Simulation summary

formula, method, remark, E_form [eV/atom], experimental value
α-AgF2, PET-MAD-S 1.6 (machine-learned potential), doubtful: it includes the strain energy of another functional's geometry, -1.31, "formation enthalpy -1.244 eV per atom (at 298 K, from a thermochemical table)"